First-principles data

- tungsten disulfide (WS$_{2}$), neutral S on the W site (SW) in a sheet, 36 atoms/cell: HSE06 ionization energy 5.6 eV
- lanthanum yttrium oxide (LaYO$_{3}$), film, in (010) orientation,, approximately 8 Å thick, indexed in the ordered unit cell, with Sc on the outermost La sites: LDA ionization energy 5.2 eV
- β-TaNO (P21/c), (001) surface, 10.3 Å film: r²SCAN ionization energy 7.2 eV
- rock-salt scandium nitride(001) (Fm-3m), film 13.5 angstroms in thickness: PBE ionization energy 3.6 eV
- germania (GeO$_{2}$), film, in (001) orientation,, around 11 angstroms thick, outermost oxygen swapped out for selenium: PBE+D3(BJ) ionization energy 6.3 eV
- SnPbS$_{2}$(010) (Amm2), film 4.1 angstroms in thickness: r²SCAN ionization energy 5.3 eV
- cadmium stannate (Cd$_{2}$SnO$_{4}$) (Pbam), (010)-oriented surface, film 14.9 angstroms in thickness: PBE+D3(BJ) ionization energy 5.9 eV
- zirconium dichloride (ZrCl$_{2}$), two-dimensional structure: PBE ionization energy 4.1 eV
- AlGaSb$_{2}$(11-20) (P3m1), film 8.8 angstroms in thickness: PBE ionization energy 4.9 eV
- gallium(II) sulfide (GaS) (P6$_{3}$mc), two-dimensional structure, 2-layer: PBE+D3(BJ) ionization energy 5.9 eV; vs experiment: GaS (P63/mmc): ionisation energy = 6.5 eV
- Mo2S3Se (P21/m), sheet, 1 layer: PBE+D3(BJ) (remark: doubtful) ionization energy 5.5 eV
- γ-yttrium pyrosilicate(010) (P2$_{1}$/c), film 16.2 angstroms in thickness: AM05 ionization energy 6.2 eV
- Ga$_{3}$AlN$_{4}$(010) (Cm), film 6.3 angstroms in thickness: HSEsol ionization energy 6.7 eV
- orthorhombic cesium lead bromide(010), film 9.1 angstroms in thickness: revTPSS ionization energy 5.9 eV; vs experiment: CsPbBr3 (orthorhombic perovskite, Pnma): ionisation energy = 6.53 eV (film, UPS with fitted band onset)
- CdMgSe$_{2}$(11-20) (P3m1), film 6.5 angstroms in thickness: AM05 ionization energy 6.0 eV
- cubic strontium fluoride(111), film 16.6 angstroms in thickness: WC ionization energy 7.7 eV; vs experiment: SrF2 (Fm-3m): ionisation energy = 10.96 eV (printed as work function, counted from valence band top)